Computed values

Task: estimate the revPBE result for WO3 (space group Cmcm) (-3% uniaxial strain along [100]) (remark: without LO-TO splitting).
Answer: highest optical phonon frequency at Γ 974 cm⁻¹

Task: estimate the MACE-MPA-0 (machine-learned potential) result for Mo9PtRuCu (space group P4mm) (remark: without LO-TO splitting).
Answer: highest optical phonon frequency at Γ 206 cm⁻¹

Task: estimate the DFT (PBE) result for rhombohedral silicon(IV) oxide (space group R32) (remark: without LO-TO splitting).
Answer: highest optical phonon frequency at Γ 1123 cm⁻¹
In experiments on SiO2 (rutile (stishovite), P42/mnm), the highest zone-centre phonon is 967 cm⁻¹ (Raman scattering).

Task: estimate the PET-OMat-S (machine-learned potential) result for monoclinic MoTiNb2O8 (space group Cm) (remark: not the ground state; without LO-TO splitting).
Answer: highest optical phonon frequency at Γ 816 cm⁻¹

Task: estimate the PET-OMat-S (machine-learned potential) result for trigonal AlGaAsSb (space group P3m1) (biaxial ε_∥ = -1.6%, (0001) plane) (remark: without LO-TO splitting).
Answer: highest optical phonon frequency at Γ 327 cm⁻¹

Task: estimate the Stillinger-Weber (force field) result for trigonal Cd4SSe2Te (space group P3m1) (remark: without LO-TO splitting).
Answer: highest optical phonon frequency at Γ 351 cm⁻¹

Q: What does DFT (PBE) give for tetragonal Pd2CaSi2 (space group I4/mmm) (remark: without LO-TO splitting)?
A: The highest optical phonon frequency at Γ is 366 cm⁻¹.

Task: estimate the DFT (PBEsol) result for chalcopyrite magnesium silicon nitride (space group I-42d) (remark: without LO-TO splitting).
Answer: highest optical phonon frequency at Γ 868 cm⁻¹
As measured, MgSiN2 (wurtzite-derived orthorhombic, Pna21) has a highest zone-centre phonon of 1026 cm⁻¹ (powder, Raman).